Calculated properties

We ran BEEF-vdW on tetragonal Zr4GaSi in I422, No. 97 and found that its enthalpy of formation is -0.61 eV per atom.

We ran r²SCAN on monoclinic CsRbH4N2 in Pm, No. 6 (+3% biaxial strain in the (001) plane) and found that its strain energy Es is 1.649 meV per atom and its mean biaxial stress (tension positive) is 0.402 GPa.

When monoclinic Ag2SiS3 in C2/c, No. 15 is calculated with PET-OMat-S (machine-learned potential), the enthalpy of formation is -0.30 eV per atom.

We ran GGA-PBEsol on tetragonal Ba5In in P4/mmm, No. 123 (-2.4% biaxial strain in the (100) plane) and found that its volume is 49.1 Å³ per atom.

We ran r²SCAN on rhombohedral CaYTeSe in R3m, No. 160 and found that its ρλ perpendicular to the c-axis is 18.01 10⁻¹⁶ Ω m² and its out-of-plane (c-axis) ρλ product is 31.52 10⁻¹⁶ Ω m².

When orthorhombic K2MgBrClI2 in Immm, No. 71 is calculated with r²SCAN+D4, the calculated band gap is 4.16 eV.

We ran r²SCAN on NaBiHf2O6 in R3 (+2% uniaxial strain along [11-20]) and found that its average transverse strain is -0.530 %.

When tetragonal NaAgCaSnS4 in I-4, No. 82 is calculated with BLYP, the volume is 29.6 Å³ per atom.

We ran r²SCAN on Y10BC in C2/m and found that its electronic DOS in a window of about ±0.4 eV centered on the Fermi energy is 1.292 states/eV per atom and its frequency of the highest optical mode at Γ in the computed cell is 519.8 cm⁻¹.

When La2Ru2GeSi in P4mm (at 6 GPa) is calculated with GGA-PBEsol, the lowest optical phonon frequency at Γ (imaginary shown as negative) is 101.2 cm⁻¹.

When cubic HfRhBi in F-43m, No. 216 is calculated with PBEsol+DMFT, the highest long-lived on-site d-electron moment in the paramagnetic (PM) phase is 0.021 μ_B and the largest instantaneous d-electron local moment is 1.156 μ_B.

We ran PBEsol+SOC on orthorhombic TiCu in Pmmm, No. 47 (on the lattice of TiIr) and found that its net spin moment is 0.45 μB/atom.

When cubic Na2SrOsO6 in Fm-3m, No. 225 is calculated with GGA-PBEsol, the lowest optical phonon frequency at Γ (imaginary shown as negative) is -142.6 cm⁻¹.

When tetragonal ordered Hf1.5Ti0.5Rh in P4mm, No. 99 (-2.25% biaxial strain in the (001) plane) is calculated with GGA-PBEsol, the volume is 17.1 Å³ per atom.

We ran HSE on cubic CaMnCr4Se8 in F-43m, No. 216 (+0.5% uniaxial strain along [111]) and found that its net spin moment is 1.21 μB/atom.

We ran GGA-PBEsol on rhombohedral BaBiO3 (remark: without LO-TO splitting) and found that its highest phonon wavenumber at q = 0 (without LO–TO splitting) is 480 cm⁻¹. Experimentally, BaBiO3 (monoclinic distorted perovskite, C2/m) has a highest zone-centre phonon of 570 cm⁻¹ (Raman scattering).

We ran MS-B86bl on CuAuSb4 in Fdd2 and found that its electronic DOS in a window of about ±0.4 eV centered on the Fermi energy is 0.419 states/eV per atom and its energy of mixing ΔE_mix (reference states: CuSb2 and AuSb2, both in space group Pnnm) is -1.235 meV per atom.

We ran r²SCAN on orthorhombic ZrNb2C in Cmmm, No. 65 and found that its electronic DOS in a window of about ±0.2 eV centered on the Fermi energy is 0.554 states/eV per atom, its Fermi-surface average of vF is 3.521 10⁵ m/s, its Drude plasma energy ħω_p averaged over directions is 3.966 eV and its direction-averaged ρλ is 14.64 10⁻¹⁶ Ω m².

When orthorhombic CdZn2S2Te in Imm2, No. 44 is calculated with BEEF-vdW, the enthalpy of formation is -0.64 eV per atom.

When triclinic Ga2Si2S3O3 in P1, No. 1 (on the lattice of Al2Si2S3O3) is calculated with r²SCAN, the lowest optical phonon frequency at Γ (imaginary shown as negative) is 101.9 cm⁻¹, the orientationally averaged electronic relative permittivity εr,∞ is 5.576 and the zero-frequency electronic refractive index (directional average) is 2.361.

When monoclinic MgAuZn in Pm, No. 6 is calculated with GGA-PBEsol, the lowest optical phonon frequency at Γ (imaginary shown as negative) is 56.54 cm⁻¹, the electron-phonon coupling strength λ is 0.409 and the electron MFP at room temperature is 12.56 nm.

We ran OFR2 on hexagonal TiWRuC in P-6m2, No. 187 and found that its enthalpy of formation is -0.39 eV per atom.

When rhombohedral Ba3LaY3O9 in R3, No. 146 is calculated with HSE06+BSE, the index of refraction at 589 nm (excitons included) is 2.073.

When trigonal InAl2N3 in P-3m1, No. 164 (+1% uniaxial strain along [1-100]) is calculated with GGA-PBEsol, the strain energy Es is 1.073 meV per atom and the σ (uniaxial, tension positive) is 3.643 GPa.

We ran r²SCAN+SOC on tetragonal NbPt6Sn in P4/mmm, No. 123 and found that its volume is 16.0 Å³ per atom.

When Ga2AlN3 in P3m1 is calculated with GGA-PBEsol, the volume is 11.1 Å³ per atom.

When zinc blende CdS in F-43m, No. 216 (+2.4% uniaxial strain along [111], other dimensions held) is calculated with r²SCAN, the lowest optical phonon frequency at Γ (imaginary shown as negative) is 217.4 cm⁻¹, the orientationally averaged electronic relative permittivity εr,∞ is 5.525 and the zero-frequency electronic refractive index (directional average) is 2.350. Experiment gives unstrained CdS (hawleyite, F-43m) a refractive index of 2.5 (at 589 nm). Experiment gives unstrained CdS (zincblende, F-43m) an electronic permittivity of 5.27.

When hexagonal CsC8 in P6/mmm, No. 191 is calculated with optB86b-vdW, the enthalpy of formation is -0.10 eV per atom. When CsC8 (phase not stated) is measured, the formation enthalpy is -84.5 kJ/mol, or -0.0973 eV/atom (from graphite and excess metal).

We ran GGA-PBEsol on tetragonal Ga2AlP2Sb in I-4m2, No. 119 (at 3 GPa) and found that its volume is 21.9 Å³ per atom.

When LaAsO4 in I41/amd is calculated with r²SCAN, the frequency of the highest optical mode at Γ in the computed cell is 853.9 cm⁻¹.

When tetragonal ZrZnAl2 in P4/mmm, No. 123 is calculated with r²SCAN, the electronic DOS in a window of about ±0.2 eV centered on the Fermi energy is 0.230 states/eV per atom and the Fermi-surface average of vF is 8.814 10⁵ m/s.

We ran HSE06+D3(BJ) on hexagonal ordered W0.25Mo0.75Se2 in P-6m2, No. 187 (remark: without LO-TO splitting) and found that its highest phonon wavenumber at q = 0 (without LO–TO splitting) is 378 cm⁻¹.